Computed values

formula & space group & system & method & remark & result & experiment \\
\hline
monoclinic Te2O5 & P21 & - & r2SCAN+rVV10 & - & K0 56 GPa & - \\
Mg2MnFe3 & P63/mmc & - & r²SCAN & the magnetic order is undecided & net spin moment 0.52 μB per atom & - \\
monoclinic Al4GeO8 & C2/m & - & r²SCAN & - & K0 193 GPa & - \\
orthorhombic LiMg2Ag2 & Cmcm & (131)-oriented surface & r²SCAN & - & specific surface energy 0.89 J/m² & - \\
VPtB & Cmcm & - & r²SCAN & - & volume 11.2 Å^3/atom & - \\
cubic Zr2CoNi & Fm-3m & - & r²SCAN & - & maximum local moment m_max 1.50 μ_B; magnetisation μ0M 0.02 T; abs(P(EF)) 3 % & - \\
tetragonal MgAgIn2 & I4/mmm & - & r²SCAN & - & E_f -0.10 eV/atom & - \\
orthorhombic CaTm2O4 & Pnma & - & HSE & - & volume 13.3 Å^3/atom & - \\
orthorhombic BaLaCuTe3 & Pnma & - & phonons at Γ and the response to a field (r2SCAN) & - & static relative permittivity supplied to AMSET 14.8; effective POP energy 17 meV & - \\
PaCu2In & Fm-3m & - & phonons alone in r2SCAN, at 300 K & - & electron MFP at room temperature from r²SCAN 7.9 nm & - \\
tetragonal NaCa2PrF8 & I4/mmm & - & r2SCAN+rVV10 & - & ρ 3.99 g/cc; ΔE vs. competing phases 26 meV per atom & - \\
tetragonal NiRhAs & P4/nmm & - & r²SCAN & - & volume 13.1 Å^3/atom & volume 13.05 Å³/atom (diffraction) \\